* PbZn$_{2}$PSb (space group P4mm): PET-OMAD-S (machine-learned potential) volume per atom 25 Å3/atom
* cubic RbPbBr3 (space group Pm-3m), at 6 GPa: GGA-PBEsol volume per atom 34 Å3/atom
* Ba2Zn3O5 (space group Immm), at 4 GPa: GGA-PBE volume per atom 14 Å3/atom
* CSi$_{3}$O$_{8}$ (space group P3m1): GGA-PBEsol volume per atom 15 Å3/atom
* barium yttrium niobium oxide Ba$_{2}$YNbO$_{6}$ (space group P4/mmm), P4/mmm chemical order, 33% hetero-pairs: GGA-PBE volume per atom 16 Å3/atom [experiment: Ba2YNbO6 (Fm-3m): volume 14.99 Å³/atom (diffraction)]
* Sn3Si (space group P3m1), -0.75% uniaxial strain along [0001]: GFN1-xTB (tight binding) volume per atom 31 Å3/atom
* Ru$_{5}$Ir intermetallic (space group R32), -3% strain applied along the [11$\bar{2}$0] axis: GGA-PBEsol volume per atom 13 Å3/atom
* RuCoNi$_{2}$ intermetallic (space group C2/m): LDA volume per atom 11 Å3/atom
* cesium cadmium nickel fluoride Cs$_{4}$CdNi$_{3}$F$_{12}$ (space group R$\bar{3}$m): r²SCAN volume per atom 17 Å3/atom [experiment: volume 16.70 Å³/atom (diffraction)]
* Sn4ZnSe5 (space group I4/mmm): GGA-PBEsol volume per atom 25 Å3/atom
* iron nickel boride Fe$_{3}$NiB$_{4}$ (space group Pm), (010) in-plane biaxial strain of +0.8%: GGA-PBE volume per atom 8 Å3/atom
* B2 CuZn: GGA-PBEsol volume per atom 12 Å3/atom [experiment: volume 12.77 Å³/atom (diffraction)]
* SnGe$_{2}$SiO$_{8}$ (space group C2), (100) in-plane biaxial strain of -3%: SevenNet-0 (machine-learned potential) volume per atom 16 Å3/atom
* MoWO6 (space group P4mm), +1.5% uniaxial strain along [100]: GGA-PBE volume per atom 14 Å3/atom
* Ge5Si (space group I-4m2): MACE-MPA-0 (machine-learned potential) volume per atom 23 Å3/atom
* In2Ga2Al3P7 (space group I-4m2), -1% uniaxial strain along [001]: GGA-PBEsol volume per atom 22 Å3/atom
* Tl2Ga2Se3Te (space group P3m1): PBE+D3(BJ) volume per atom 29 Å3/atom
* AgHg intermetallic (space group Pm$\bar{3}$m): MS2 volume per atom 19 Å3/atom
* cubic perovskite CsPbF$_{3}$: r²SCAN volume per atom 23 Å3/atom [experiment: volume 21.77 Å³/atom (diffraction)]
* Zr$_{2}$CH (space group R$\bar{3}$m): GGA-PBEsol volume per atom 12 Å3/atom
* alpha′-CoFe: r²SCAN volume per atom 11 Å3/atom [experiment: volume 11.66 Å³/atom (diffraction)]
* tin sulfide SnS$_{2}$ (space group Fd$\bar{3}$m): GGA-PBEsol volume per atom 23 Å3/atom
* hafnium zirconium silicide HfZrSi$_{4}$ (space group Amm2): MACE-MPA-0 (machine-learned potential) volume per atom 16 Å3/atom
* zirconium vanadium nitride ZrVN (space group Pmn2$_{1}$): GGA-PBE volume per atom 13 Å3/atom